{"compound": "orthorhombic ScBiO4", "space_group": "Cmmm, no. 65", "system": "at 6 GPa", "method": "DFT (PBEsol)", "calculated smallest direct gap [eV]": 0.414}
{"compound": "NiIn5", "space_group": "I4/mcm", "method": "r2SCAN meta-GGA", "formation energy [eV per atom]": -0.06}
{"compound": "tetragonal V2Ru", "space_group": "I4/mmm, no. 139", "method": "rMS-RPBEl", "formation energy [eV per atom]": -0.37}
{"compound": "monoclinic Ca2Ti2SnO8", "space_group": "C2/m, no. 12", "system": "+1.5% uniaxial deformation along [001]", "method": "HSE06 hybrid DFT", "lattice constant a [Å]": 11.24, "lattice constant b [Å]": 6.049, "lattice constant c [Å]": 5.309, "density [g/cm³]": 4.178, "mean distance to the nearest neighbour [Å]": 2.012, "shortest distance from Ti to its first shell of neighbours [Å]": 1.884}
{"compound": "BaBiSeS", "space_group": "R3m", "system": "on the lattice of CaBiSeS", "method": "TPSS", "density of states within about 0.2 eV of the Fermi level [states/eV per atom]": 0.500, "mean Fermi velocity [10⁵ m/s]": 4.355}
{"compound": "orthorhombic V2NiB2", "space_group": "Pnnm, no. 58", "method": "DFT (PBE)", "magnetic moment [μB per atom]": 0.00}
{"compound": "monoclinic LaCN2Cl", "space_group": "P21/m, no. 11", "system": "biaxially strained by -2.4% in the (001) plane", "method": "HSE06@PBE", "calculated smallest direct gap [eV]": 5.516}
{"compound": "RbKMnF6", "space_group": "F-43m", "system": "spins parallel", "method": "r2SCAN meta-GGA", "largest spin moment on one atom [μB]": 2.780}
{"compound": "NaIn3As2S2", "space_group": "P-4m2", "method": "BEEF-vdW", "remark": "doubtful: the result may have an error that comes from the set-up or the analysis", "bulk modulus [GPa]": 39}
{"compound": "trigonal VPt3Se6Te2", "space_group": "P3m1, no. 156", "system": "-1% uniaxial deformation along [11-20]", "method": "r2SCAN+D3(BJ)", "lattice constant a [Å]": 3.790, "lattice constant c [Å]": 21.15, "density [g/cm³]": 8.689, "mean distance to the nearest neighbour [Å]": 2.560, "shortest distance from Te to its first shell of neighbours [Å]": 2.644, "longest distance from Te to its first shell of neighbours [Å]": 2.650}
{"compound": "L12 ScGa3", "space_group": "Pm-3m", "method": "DFT-LDA", "formation energy [eV per atom]": -0.57}
{"compound": "La3B2C2N2", "space_group": "C2/m", "method": "WC", "calculated band gap [eV]": 0.00}
{"compound": "H-phase Ti2AlN", "system": "+0.8% uniaxial deformation along [0001]", "method": "PET-OMat-S (machine-learned potential)", "energy relative to the unstrained cell [meV/atom]": 0.665, "uniaxial stress, positive in tension [GPa]": 2.022}
{"compound": "orthorhombic Cu5RuAl6", "space_group": "Cmmm, no. 65", "method": "PET-OMat-S (machine-learned potential)", "lowest optical phonon at the zone centre (negative if imaginary) [cm⁻¹]": 41.84}
{"compound": "triclinic C16H2Br2F10N4", "space_group": "P-1, no. 2", "method": "HSE06+D3", "lattice constant a [Å]": 4.980, "lattice constant b [Å]": 8.713, "lattice constant c [Å]": 10.22, "density [g/cm³]": 2.300, "mean distance to the nearest neighbour [Å]": 1.342, "shortest distance from C to its first shell of neighbours [Å]": 1.081, "experimental value": "a = 4.959, b = 8.559, c = 10.259 Å (single crystal, 100 K, single-crystal X-ray diffraction, on the paper's own axes)"}
{"compound": "SmNiRuGe2", "space_group": "I-4m2", "method": "DFT (PBEsol)", "formation energy [eV per atom]": -0.63}
{"compound": "triclinic C10H6S2", "space_group": "P-1, no. 2", "method": "rVV10", "calculated band gap [eV]": 2.25}
{"compound": "monoclinic Ca4MgCdP2As2", "space_group": "Cm, no. 8", "system": "biaxially strained by +1% in the (001) plane", "method": "r2SCAN meta-GGA", "electron effective mass [electron masses]": 0.38}
{"compound": "trigonal Zr6PdSn", "space_group": "P3, no. 143", "method": "r2SCAN meta-GGA", "density [g/cm³]": 7.512, "mean distance to the nearest neighbour [Å]": 2.837, "lattice constant a [Å]": 7.853, "lattice constant c [Å]": 9.592, "mean distance from the Zr site to its first shell of neighbours [Å]": 3.190}
{"compound": "trigonal Al6Se5S", "space_group": "P3m1, no. 156", "system": "biaxially strained by +3% in the (0001) plane", "method": "HSE06+D3", "lattice constant a [Å]": 3.814, "lattice constant c [Å]": 24.52, "density [g/cm³]": 3.165, "mean distance to the nearest neighbour [Å]": 2.450, "shortest distance from Se to its first shell of neighbours [Å]": 2.463, "longest distance from Se to its first shell of neighbours [Å]": 2.463}
{"compound": "cubic IrCo3", "space_group": "Pm-3m, no. 221", "system": "at the lattice parameters of IrPd3", "method": "DFT (PBEsol)", "mean Fermi velocity [10⁵ m/s]": 2.530, "spin polarisation near the Fermi level [%]": -66.78, "largest spin moment on one atom [μB]": 2.081}
{"compound": "A15 Mo3Pt", "space_group": "Pm-3n, no. 223", "system": "biaxially strained by +1% in the (001) plane", "method": "MS1", "volume [Å³ per atom]": 15.5, "experimental value": "unstrained Mo3Pt (Pm-3n): volume = 15.50 Å³/atom (diffraction)"}
{"compound": "orthorhombic ordered Cd0.75Hg0.25Te", "space_group": "Amm2, no. 38", "method": "PBE0-1/3", "remark": "doubtful: it includes the strain energy of another functional's geometry", "energy relative to the I-42m order [meV/atom]": -0.136}
{"compound": "orthorhombic In2Ga2As3Sb", "space_group": "Fmm2, no. 42", "method": "HSE06 hybrid DFT", "calculated band gap [eV]": 0.41}